Compound, Space group, Case, Functional, Remark, Result, experiment
KUF6 (potassium uranium fluoride), "R-3, rhombohedral", -, PBEsol, -, density ρ 4.950 g cm⁻³; mean NN distance 2.171 Å; cell length a 7.603 Å; cell length c 7.861 Å; average nearest-neighbor distance at the 12-coordinate K site 2.992 Å, -
TiZr3SSe7, P3m1, -, rev-vdW-DF2, -, DOS near EF (about ±0.4 eV) 0.224 states/eV per atom, -
intermetallic Ba3Mg4La, "P4/mmm, tetragonal", -, PBEsol, -, formation energy -0.06 eV per atom, -
ordered MgS0.25Se0.75, "Amm2, orthorhombic", +1.2% (001) biaxial strain, HSE06, -, computed Eg (direct) 3.593 eV; hole effective mass (harmonic mean over directions) 0.660 m_e; energy difference ΔE with respect to the unstrained lattice 1.062 meV atom⁻¹; average in-plane stress (tensile positive) 0.558 GPa, -
BP, "P63/mmc, hexagonal", -0.75% (0001) biaxial strain, r2SCAN+rVV10, -, computed VBM–CBM gap 0.80 eV, unstrained BP (F-43m): band gap = 2.0 eV (300 K)
CrCo2PdN (chromium cobalt palladium nitride), "P4/mmm, tetragonal", under uniaxial strain of +2.4% in the [001] direction, PBEsol, -, 589 nm reflectivity 59.49 %; refractive index n (λ = 589 nm) 2.966; Im(ñ) at 589 nm 3.682; refractive index n (λ = 193 nm) 1.332; Im(ñ) at 193 nm 2.237, -
intermetallic Sc4CoCu3, "P4/mmm, tetragonal", -, PBEsol, -, DOS near EF (about ±0.2 eV) 0.757 states/eV per atom; spin polarization around the Fermi energy -1.12 %; magneto-crystalline anisotropy energy per atom (positive values indicate an easy axis) 0.002 meV atom⁻¹; Ku 0.019 MJ/m³; orbital part of the moment on the most strongly magnetic element 0.032 μB; Hill shear modulus 44.67 GPa, -
Sr3CdO4 (strontium cadmium oxide), "Pm-3m, cubic", -, r²SCAN, -, V/N 16.1 Å³/atom, -
intermetallic NbPtCu4, "F-43m, cubic", -, SG4, -, V/N 12.7 Å³/atom, -
Fe2YO (iron yttrium oxide), "Imma, orthorhombic", under uniaxial strain of -0.5% in the [010] direction, PBEsol, -, magnetization M 0.15 Bohr magnetons per atom, -
intermetallic HfPd, "P4/nmm, tetragonal", -, HSE06, -, elastic constant C13 111.5 GPa; elastic constant C33 202.7 GPa; elastic constant C44 77.25 GPa; Voigt-Reuss-Hill Poisson ratio ν_VRH 0.312; polycrystalline longitudinal sound velocity 4.168 km s⁻¹; polycrystalline transverse sound velocity 2.178 km s⁻¹, -
In2B3N5, "I-4m2, tetragonal", -, MACE-MPA-0 (machine-learned potential), without LO-TO splitting, highest optical phonon frequency at Γ 1011 cm⁻¹, -
Cu2GaTiS4, I-4, -, MACE-MPA-0 (machine-learned potential), -, Hill shear modulus 22.55 GPa; Hill-averaged Young's modulus 61.25 GPa; elastic constant C11 90.54 GPa; elastic constant C12 62.47 GPa; elastic constant C13 62.12 GPa; elastic constant C33 94.10 GPa, -
C2H4O2SSe, Pc, -2% uniaxial strain along [010], rVV10, -, V/N 11.5 Å³/atom, "unstrained C2H4O2SSe (Pc): volume = 11.87 Å³/atom (173 K, diffraction)"
intermetallic Ti4Ru2NiAl9, "P4mm, tetragonal", under uniaxial strain of +2% in the [001] direction, HSE06, -, computed VBM–CBM gap 0.00 eV, -
MgCd2Hg2Te5 (magnesium cadmium mercury telluride), "Imm2, orthorhombic", "+4.5% biaxial strain parallel to (001), zero out-of-plane strain", PBEsol, -, energy difference ΔE with respect to the unstrained lattice 32.99 meV atom⁻¹; average in-plane stress (tensile positive) 3.175 GPa, -
Cu4In3Sn3, P3m1, -, OFR2, -, DOS near EF (about ±0.2 eV) 0.304 states/eV per atom, -
intermetallic CaYAu2Sn2, "P-3m1, trigonal", -, PBEsol, -, elastic constant C33 59.53 GPa; elastic constant C44 30.12 GPa; Voigt-Reuss-Hill Poisson ratio ν_VRH 0.281; polycrystalline longitudinal sound velocity 3.372 km s⁻¹; polycrystalline transverse sound velocity 1.862 km s⁻¹; Debye temperature from elastic constants 216.3 K, -
Cs4IrS4, C2/m, -, PBEsol, not the ground state, magnetization M 0.33 Bohr magnetons per atom, -
Cd4SeSPo2, "C2, monoclinic", -, HISS, -, computed VBM–CBM gap 0.99 eV, -
intermetallic Mg5CuIn, "P4/mmm, tetragonal", -, PBEsol, -, formation energy -0.07 eV per atom, -
Sc5AgSeS7, "R3m, rhombohedral", -, HSE06, -, V/N 22.5 Å³/atom, -
intermetallic TaNbZn4Tl2, "P4/mmm, tetragonal", +0.5% (110) biaxial strain, PBEsol, -, DOS near EF (about ±0.4 eV) 0.314 states/eV per atom; energy difference ΔE with respect to the unstrained lattice 0.464 meV atom⁻¹; average in-plane stress (tensile positive) 1.183 GPa, -
AgIn2BiSe2 (silver indium bismuth selenide), "I-4m2, tetragonal", -, r²SCAN, -, Hill shear modulus 13.99 GPa; Hill-averaged Young's modulus 37.98 GPa; elastic constant C11 71.61 GPa; elastic constant C12 26.40 GPa; elastic constant C13 37.85 GPa; elastic constant C33 52.13 GPa, -
ordered Zr0.5Ti0.5Pd, "P4/mmm, tetragonal", -, HSE03, -, DOS near EF (about ±0.2 eV) 0.660 states/eV per atom; mean magnitude of the group velocity on the Fermi surface 4.767 10⁵ m/s, -
RuPt4Zn, P4/mmm, -, HSE06, -, computed VBM–CBM gap 0.00 eV, -
RuIrNi4Si6 (ruthenium iridium nickel silicide), "Pmm2, orthorhombic", -, PBEsol, -, DOS near EF (about ±0.4 eV) 0.296 states/eV per atom; Hill shear modulus 102.0 GPa; Hill-averaged Young's modulus 263.7 GPa; Voigt-Reuss-Hill Poisson ratio ν_VRH 0.292; polycrystalline longitudinal sound velocity 6.566 km s⁻¹; polycrystalline transverse sound velocity 3.559 km s⁻¹, -
V2MnS4Se2, "P3m1, trigonal", -, rMS-RPBEl, -, DOS near EF (about ±0.2 eV) 0.376 states/eV per atom; spin polarization around the Fermi energy -67.81 %; max. atomic spin moment ms 2.483 μB, -
Zn3N2 (zinc nitride), "Fmmm, orthorhombic", under uniaxial strain of -1.2% in the [001] direction, r²SCAN, -, V/N 11.6 Å³/atom, -
ordered Zn0.25Hg0.75P2, "C2/m, monoclinic", -, rVV10, -, V/N 21.9 Å³/atom, -
MgCdZn4Se6 (magnesium cadmium zinc selenide), "Cm, monoclinic", -, HSE06, -, computed VBM–CBM gap 2.39 eV, -
BaCdCu2P2 (barium cadmium copper phosphide), "P-3m1, trigonal", -, OFR2, -, DOS near EF (about ±0.2 eV) 0.132 states/eV per atom, -